DFT results

Q: What does PBEsol give for Mg4Sn2S3Se3 (Cm)?
A: The density is 4.369 g cm⁻³, the mean nearest-neighbor separation is 2.688 angstrom, the a-axis lattice constant is 20.24 angstrom, the unit-cell parameter b is 3.902 angstrom, the unit-cell parameter c is 6.814 angstrom and the angle between the a and c axes of the conventional cell is 109.4 °.

Q: What does r2SCAN give for NaAlCr2O8 (C2/m)?
A: The cell volume per atom is 12.7 Å³ per atom.

Task: estimate the BLYP result for TaPd (P4/nmm).
Answer: cell volume per atom 17.4 Å³ per atom

Task: estimate the LDA (VWN) result for Mn7Ru (I4/mmm) (remark: not the ground state; doubtful).
Answer: density of states within about 0.2 eV of the Fermi energy 1.492 states/eV per atom

Task: estimate the HISS result for MnF2 (I4/mmm).
Answer: calculated band gap 6.49 eV
In experiments on MnF2 (phase not stated), the band gap is 9.9 eV (polymorph uncertain).

Q: What does rVV10 give for C4F6 (R-3m) (+3% biaxial strain parallel to (0001), zero out-of-plane strain) (remark: without LO-TO splitting)?
A: The highest-frequency Γ mode without LO–TO splitting is 2316 cm⁻¹.

Task: estimate the HISS result for Mn2Al3Ga3 (C222).
Answer: net magnetization 0.80 Bohr magnetons per atom

Task: estimate the HSE06+D3 result for α-CF4 (C2/c) (remark: doubtful: two programs disagree under rVV10).
Answer: a-axis lattice constant 8.516 angstrom, unit-cell parameter b 4.311 angstrom and unit-cell parameter c 8.396 angstrom
In the lab, it shows a = 8.435, b = 4.32, c = 8.48 Å (diffraction, on the paper's own axes).